Computed values

| crystal | symmetry | case | functional | remark | volume [Å^3/atom] | observed |
|---|---|---|---|---|---|---|
| Ni-Pd-Cu-Sn compound NiPd2CuSn4 | C2/m | ε_[001] = -1.2%, uniaxial | DFT-PBEsol | - | 19 | - |
| Ta12RhAuSb2 | Pmm2 | -0.8% biaxial strain in the (001) plane | SevenNet-l3i5 (machine-learned potential) | - | 18 | - |
| ordered Ge0.5Si0.5O2 | C2 | - | DFT-r2SCAN | - | 15 | - |
| ordered MoSe0.75Te1.25 | Cm | - | r2SCAN+rVV10 | - | 24 | - |
| Mg-Ti-Ir-Al compound MgTiIrAl | F-43m | - | DFT-r2SCAN | - | 15 | - |
| Ir-Mn compound Ir7Mn2 | P-31m | - | PET-OMat-S (machine-learned potential) | not the ground state | 14 | - |
| Mo3SSe7Ta | Pm | - | rev-vdW-DF2 | - | 21 | - |
| W2Ru3Ni | Cm | - | HISS | - | 14 | - |
| B3InN4 | Amm2 | - | DFT-PBEsol | - | 10 | - |
| ordered Rb0.5Li1.5S | C2/m | - | DFT-PBEsol | - | 20 | - |
| ordered Hf0.5Ti0.5NiSi | Amm2 | (001) in-plane biaxial strain of +3% | DFT-PBEsol | - | 14 | - |
| wurtzite AsIn | P63mc | ε_[0001] = +2%, uniaxial | DFT (LDA) | - | 28 | unstrained AsIn (F-43m): volume = 27.79 Å³/atom (diffraction) |